Computed values

Formula & Symmetry & System & Theory & Formation energy [eV atom⁻¹] & measured \\
\hline
GdPt & Pnma & on the r2SCAN structure & RPA & -1.23 & formation enthalpy = -1.133 eV/atom (powder, direct synthesis calorimetry) \\
CsCl-type AuY & - & - & HSE & -0.87 & - \\